DFT results

When Mg2SnSiN4 (I-42m) is calculated with r2SCAN, the ordinary refractive index is 2.277 and the refractive index for light polarized along the c axis is 2.105. We ran r2SCAN on Al2CS (P-4m2) and found that its ordinary refractive index is 2.486 and its refractive index for light polarized along the c axis is 2.537. When ZnInGaTe3S (P1) is calculated with r2SCAN and r2SCAN+rVV10, the n for E ∥ (θ = 46° from z, φ = 136° from x) is 2.781, the n for E ∥ (θ = 81° from z, φ = 37° from x) is 2.823 and the n for E ∥ (θ = 46° from z, φ = −62° from x) is 2.898. We ran r2SCAN on RbBeF3 (P212121) and found that its refractive index for light polarized along the a axis is 1.361, its n (E ∥ b) is 1.359 and its refractive index for light polarized along the c axis is 1.356. When RbBeF3 (phase not stated) is measured, the refractive index is 1.338 (at 589 nm). When BaSrZnAs2 (Cmc21) is calculated with r2SCAN and r2SCAN+rVV10, the refractive index for light polarized along the a axis is 3.093, the n (E ∥ b) is 3.057 and the refractive index for light polarized along the c axis is 3.085. We ran r2SCAN on In2S3 (I41md) and found that its ordinary refractive index is 2.118 and its refractive index for light polarized along the c axis is 2.085. Experimentally, In2S3 (γ, P-3m1) has a refractive index of 3.06 (300 K, As-doped). When Ga3Al2P3S3 (Pmm2) is calculated with r2SCAN, the refractive index for light polarized along the a axis is 2.610, the n (E ∥ b) is 2.493 and the refractive index for light polarized along the c axis is 2.574. We ran r2SCAN on MgZnSnSe4 (I-4) and found that its ordinary refractive index is 2.464 and its refractive index for light polarized along the c axis is 2.560. We ran r2SCAN and r2SCAN+rVV10 on YInTe3 (Ama2) and found that its refractive index for light polarized along the a axis is 2.852, its n (E ∥ b) is 2.473 and its refractive index for light polarized along the c axis is 2.939. We ran r2SCAN on BaTiTeO6 (P312) and found that its ordinary refractive index is 2.004 and its refractive index for light polarized along the c axis is 1.753. We ran r2SCAN and r2SCAN+rVV10 on Ga2Te2Se (Cc) and found that its n for E ∥ (θ = 85° from z, φ = 180° from x) is 2.873, its n (E ∥ b) is 2.916 and its n for E ∥ (θ = 5° from z, φ = 0° from x) is 3.027. When La3ScO6 (Cmc21) is calculated with r2SCAN, the refractive index for light polarized along the a axis is 2.023, the n (E ∥ b) is 2.017 and the refractive index for light polarized along the c axis is 2.038. We ran r2SCAN on 18H-SiC and found that its ordinary refractive index is 2.557 and its refractive index for light polarized along the c axis is 2.603. Measurements on SiC (hexagonal moissanite, P63mc) find a refractive index of 2.691 (single crystal, at 589 nm, along c). Measurements on SiC (phase not stated) find a refractive index of 2.648 (at 589 nm, in the basal plane). We ran r2SCAN and r2SCAN+rVV10 on Ga2Te3 (Imm2) and found that its refractive index for light polarized along the a axis is 3.122, its n (E ∥ b) is 3.103 and its refractive index for light polarized along the c axis is 3.098. We ran r2SCAN on ZnAl2GeN4 (I-42m) and found that its ordinary refractive index is 2.204 and its refractive index for light polarized along the c axis is 2.202. We ran r2SCAN on CdTiO3 (Pmc21) and found that its refractive index for light polarized along the a axis is 2.504, its n (E ∥ b) is 2.499 and its refractive index for light polarized along the c axis is 2.465. We ran r2SCAN on WMoSeS3 (P-6m2) and found that its ordinary refractive index is 3.792 and its refractive index for light polarized along the c axis is 2.412. We ran r2SCAN on KBrO3 (R3m) and found that its ordinary refractive index is 1.703 and its refractive index for light polarized along the c axis is 1.571. When it is measured, the refractive index is 1.678 (powder, at 589 nm, in the basal plane, grain immersion) and the refractive index is 1.599 (trigonal, at 589 nm, along c). When Y2TeO6 (P212121) is calculated with r2SCAN, the refractive index for light polarized along the a axis is 1.936, the n (E ∥ b) is 1.923 and the refractive index for light polarized along the c axis is 1.936. When Lu2MoO6 (I-42m) is calculated with r2SCAN, the ordinary refractive index is 2.008 and the refractive index for light polarized along the c axis is 1.984. We ran r2SCAN on SrBi4S7 (Cm) and found that its n for E ∥ (θ = 45° from z, φ = 0° from x) is 2.900, its n for E ∥ (θ = 45° from z, φ = 180° from x) is 3.188 and its n (E ∥ b) is 3.318. When ordered CdSe0.5S0.5 (P3m1) is calculated with r2SCAN and r2SCAN+rVV10, the ordinary refractive index is 2.423 and the refractive index for light polarized along the c axis is 2.434. As measured, CdSe0.5S0.5 (alloy, P63mc) has a refractive index of 2.35 (film, transmission). When Ti2FePtSb2 (I-42d) is calculated with r2SCAN, the ordinary refractive index is 4.408 and the refractive index for light polarized along the c axis is 4.351. When RbLi(BH4)2 (Cmc21) is calculated with r2SCAN, the refractive index for light polarized along the a axis is 1.569, the n (E ∥ b) is 1.548 and the refractive index for light polarized along the c axis is 1.566. When Ag2CuVTe4 (P-42m) is calculated with r2SCAN and r2SCAN+rVV10, the ordinary refractive index is 2.946 and the refractive index for light polarized along the c axis is 3.137. When AgInGeTe4 (I-4) is calculated with r2SCAN, the ordinary refractive index is 3.336 and the refractive index for light polarized along the c axis is 3.344. When Cu2ZnSiS4 (Pc) is calculated with r2SCAN, the n (E ∥ b) is 2.578, the n for E ∥ (θ = 3° from z, φ = 0° from x) is 2.582 and the n for E ∥ (θ = 87° from z, φ = 180° from x) is 2.630. When AgGaSnSe4 (I-4) is calculated with r2SCAN and r2SCAN+rVV10, the ordinary refractive index is 2.740 and the refractive index for light polarized along the c axis is 2.788. When In2AlF9 (P321) is calculated with r2SCAN, the ordinary refractive index is 1.404 and the refractive index for light polarized along the c axis is 1.408. When ordered Sc0.25Ga0.75N (Cm) is calculated with r2SCAN, the n for E ∥ (θ = 50° from z, φ = 180° from x) is 2.389, the n (E ∥ b) is 2.399 and the n for E ∥ (θ = 40° from z, φ = 0° from x) is 2.420. When Zn3TeO6 (R3) is calculated with r2SCAN, the ordinary refractive index is 2.070 and the refractive index for light polarized along the c axis is 2.037. When ordered Mg0.5Zn0.5Se (P3m1) is calculated with r2SCAN and r2SCAN+rVV10, the ordinary refractive index is 2.297 and the refractive index for light polarized along the c axis is 2.272.